At the B3LYP level, TaCl4 (C2/m) shows an atomic volume of 62.9 Å^3/atom. In experiments on TaCl4 (C2/m), the volume is 24.57 Å³/atom (diffraction). According to AM05, CuBaSeF (P4/nmm) has an atomic volume of 19.9 Å^3/atom. According to optB88-vdW, CuCsS6 (P-1) has an atomic volume of 25.4 Å^3/atom. Measurements on it find a volume of 25.24 Å³/atom (diffraction). According to r2SCAN+D3, Ba4Ga4SnSe12 (P-421c) has an atomic volume of 28.9 Å^3/atom. When it is measured, the volume is 28.69 Å³/atom (153 K, diffraction). According to PBE+D3, cubic barium difluoride has an atomic volume of 19.9 Å^3/atom. When BaF2 (Fm-3m) is measured, the volume is 19.86 Å³/atom (diffraction). At the rev-vdW-DF2 level, Ga4SnS7 (Pc) shows an atomic volume of 23.2 Å^3/atom. In experiments on it, the volume is 22.91 Å³/atom (293 K, diffraction). According to GGA-PBEsol, Cr2(SO4)3 (chromic sulphate) (R-3) has an atomic volume of 12.4 Å^3/atom. As measured, it has a volume of 12.30 Å³/atom (diffraction). According to AM05, MnRu2Ge (Fm-3m) has an atomic volume of 13.0 Å^3/atom. According to GGA-PBE, Mn3B4 (Immm) has an atomic volume of 8.0 Å^3/atom. Measurements on it find a volume of 8.24 Å³/atom (diffraction). According to PBE+D3, tetragonal barium dicarbide has an atomic volume of 22.7 Å^3/atom. According to GGA-PBEsol, Pb2RbBr5 (I4/mcm) has an atomic volume of 31.7 Å^3/atom. Experiment gives Pb2RbBr5 (I4/mcm) a volume of 32.05 Å³/atom (diffraction). At the MACE-MPA-0 (a learned potential that was trained on PBE), at its own relaxed structure and not DFT's level, beta-uranic oxide (remark: in space group P2_1/m) shows an atomic volume of 15.9 Å^3/atom. As measured, UO3 (Pm-3m) has a volume of 17.82 Å³/atom (diffraction). At the revPBE level, CsTa3O12Se2 (P-3m1) shows an atomic volume of 17.2 Å^3/atom. When it is measured, the volume is 15.47 Å³/atom (293 K, diffraction). According to revTPSS, ZrCuRbS3 (Cmcm) has an atomic volume of 22.6 Å^3/atom. At the PBE+D3 level, zircon-type scandium(III) phosphate (I41/amd) shows an atomic volume of 10.6 Å^3/atom. In experiments on it, the volume is 10.43 Å³/atom (diffraction). At the r2SCAN+D3 level, akimotoite (MgSiO3) (R-3) shows an atomic volume of 8.7 Å^3/atom. Measurements on it find a volume of 8.75 Å³/atom (diffraction). At the HSE06+D3 level, sillenite-type bismuth silicon oxide shows an atomic volume of 15.1 Å^3/atom. When it is measured, the volume is 15.63 Å³/atom (diffraction). At the rVV10 level, CsCl-type thallium monobromide (Pm-3m) shows an atomic volume of 32.0 Å^3/atom. Measurements on it find a volume of 31.52 Å³/atom (diffraction). At the RPBE level, paraelectric antimony sulphoiodide (remark: it relaxed far from the starting structure) shows an atomic volume of 48.6 Å^3/atom. Measurements on it find a volume of 29.73 Å³/atom (diffraction). At the vdW-DF2 level, Heusler Co2FeGe (Fm-3m) shows an atomic volume of 12.8 Å^3/atom. According to r2SCAN+rVV10, at 300 K with vibrations, NaCl-type strontium monotelluride has an atomic volume of 37.5 Å^3/atom. According to GGA-PBEsol, K2Si2O5 (dipotassium disilicate) (Cc) has an atomic volume of 15.4 Å^3/atom. Experimentally, it has a volume of 15.15 Å³/atom (150 K, diffraction). According to HSEsol, TiCu2Rb2S4 (P42/mcm) has an atomic volume of 22.5 Å^3/atom. Experiment gives TiCu2Rb2S4 (P42/mcm) a volume of 22.95 Å³/atom (153 K, diffraction). According to B3LYP, CdSmCsSe3 (Cmcm) has an atomic volume of 35.4 Å^3/atom. When it is measured, the volume is 31.66 Å³/atom (153 K, diffraction).